First-principles data

C6Al2Cl10N2S4 (P-1) (+2% [001] uniaxial strain) was studied in HSE06+D3, where its volume equals 23.1 Å³ per atom. When unstrained C6Al2Cl10N2S4 (P-1) is measured, the volume is 22.63 Å³/atom (293 K, diffraction).
Within HSE06, W (Pm-3n) is found to have a volume of 16.1 Å³ per atom. Measurements on W (Pm-3n) find a volume of 16.42 Å³/atom (diffraction).
Within r2SCAN, V5Mo3 (P4/mmm) (+2.4% [001] uniaxial strain) is found to have a volume of 14.2 Å³ per atom.
Sr3RuFe2S9 (P-3m1) was studied in PBEsol, where its volume equals 19.6 Å³ per atom.
Cd2Hg2Te3S (P1) (-1% uniaxial strain along [001]) was studied in HSE06, where its volume equals 32.7 Å³ per atom.
Within rVV10, C14H12N2O4 (P-1) is found to have a volume of 9.2 Å³ per atom. When it is measured, the volume is 9.71 Å³/atom (173 K, diffraction).
Zr6O3N (R-3) was studied in PBEsol, where its volume equals 14.1 Å³ per atom.
PbGe3Si14C2 (Pm) ((100) in-plane biaxial strain of +2%) was studied in PBEsol, where its volume equals 19.9 Å³ per atom.
Sr2PbSnO (P4/mmm) was studied in MS1, where its volume equals 26.7 Å³ per atom.
Mn4FePtCo4 (P4mm) was studied in HSE06 (remark: doubtful: the cell isn't fully relaxed), where its volume equals 13.8 Å³ per atom.
Within r2SCAN, Ga7N3As4 (R3m) (pressure: 16 GPa) is found to have a volume of 15.4 Å³ per atom.
NaHSe (P21/m) was studied in HISS, where its volume equals 19.5 Å³ per atom.
Within MACE-MPA-0 (machine-learned potential), MoCoNiSi6 (Imm2) is found to have a volume of 13.7 Å³ per atom.
Within MACE-MPA-0 (machine-learned potential), Cs2TaBr6 (P-3m1) is found to have a volume of 38.2 Å³ per atom.
Mg3Zn4S5Se2 (R3m) was studied in PBEsol, where its volume equals 21.5 Å³ per atom.
Within PBEsol, RaNi2Bi2 (I4/mmm) is found to have a volume of 24.9 Å³ per atom.
Within PET-OMat-S (machine-learned potential), Fe8Al (I4/mmm) is found to have a volume of 11.6 Å³ per atom.
Within MACE-MPA-0 (machine-learned potential), CaRuPb2O6 (R-3) (R-3 configuration, 57% heteroatomic pairs) is found to have a volume of 14.3 Å³ per atom.
CrOs3 (Pmmn) was studied in r2SCAN, where its volume equals 13.4 Å³ per atom.
Within r²SCAN+D3(BJ), C14H16Cl2N2O6 (P-1) (+1.2% biaxial strain in the (100) plane) is found to have a volume of 9.5 Å³ per atom. In the lab, unstrained C14H16Cl2N2O6 (P-1) shows a volume of 9.91 Å³/atom (180 K, diffraction).
Within PBEsol, V3Nb3Ge2Si (P-62m) is found to have a volume of 14.9 Å³ per atom.
Cs2NaCoC6N6 (Fm-3m) ((001) in-plane biaxial strain of +3.6%) was studied in PBEsol, where its volume equals 21.2 Å³ per atom.
Within rev-vdW-DF2, W2AgTe4 (P3m1) is found to have a volume of 24.7 Å³ per atom.
Within GFN1-xTB (tight binding), InAl5P2As4 (P3m1) (at 2 GPa) is found to have a volume of 21.7 Å³ per atom.